Computed values

According to DFT (PBE), cubic MgZr2Nb (#225) has a volume of 20.9 Å³/atom.
At the r2SCAN meta-GGA level, tetragonal IrOsO4 (#109) shows a formation energy of -1.02 eV/atom.
At the r2SCAN meta-GGA level, orthorhombic VMnSi4 (#65) shows a shear modulus of 174 GPa and a Young's modulus of 405 GPa.
At the r2SCANh level, orthorhombic TiO2 (#64) shows a net magnetic moment of 0.00 μB/atom.
At the r2SCAN meta-GGA level, ThMnSbN (P4/nmm) shows a volume of 21.3 Å³/atom.
At the r2SCAN meta-GGA level, monoclinic Na3MgSbO5 (#12) shows a density of 4.32 g/cm³, an energy above competing phases of 15 meV/atom and a cohesive energy of 4.23 eV/atom.
According to the learned potential PET-MAD, at its own relaxed structure and not DFT's, rhombohedral Sc2MgRu2H12 (#160) has a volume, as a learned potential alone relaxes it of 8.46 Å³ per atom, a formation energy, as a learned potential alone relaxes it of -0.488 eV per atom and an energy above rivals, as a learned potential alone relaxes it of -90 meV per atom.
At the r2SCAN meta-GGA level, orthorhombic LaYS3 (#70) shows a volume of 28.6 Å³/atom.
According to r2SCAN+U, monoclinic Ba2NiIrO6 (#12) has a volume of 13.7 Å³/atom.
According to DFT (PBE), tetragonal Mn2RuP2 (#137) has a volume of 13.1 Å³/atom.
According to r2SCAN meta-GGA, rhombohedral CsAl2F6 (#166) has a net magnetic moment of 0.00 μB/atom.
At the r2SCAN+rVV10 level, orthorhombic RbCdCl3 (#62) shows a volume of 26.6 Å³/atom. When it is measured, the volume is 26.90 Å³/atom (diffraction).